r2SCAN run on Y5Rh4Au in P4/mmm, No. 123 finished: wavelength (dip in reflectance) = 490 nm, reflectance (dip in reflectance) = 33 %
r2SCAN+rVV10 run on RaMg2As2 in P-3m1, No. 164 finished: electron density of states mass = 1.2 m_e, effective density of conduction states at 300 K = 3.2e+19 per cm³, distance to the next conduction band = 1.72 eV, hole mass = 0.67 m_e, hole density of states mass = 1.5 m_e, effective density of valence states at 300 K = 4.8e+19 per cm³
HSE06 run on CrNbO4 in C2/m, No. 12 finished: theoretical least direct gap = 3.66 eV [measured: CrNbO4 (alloy, P42/mnm): band gap = 2.39 eV (UV-vis diffuse reflectance)]
r2SCAN run on TiCuAs2 in P4/nmm, No. 129 finished: electrons per atom (filled shells, Ti 3d) = 3.0, band centre from the Fermi level (filled shells, Ti 3d) = -2.57 eV, electrons per atom (filled shells, Cu 3d) = 9.7, band centre from the Fermi level (filled shells, Cu 3d) = -3.69 eV, electrons per atom (filled shells, As 4s) = 1.7, band centre from the Fermi level (filled shells, As 4s) = -11.90 eV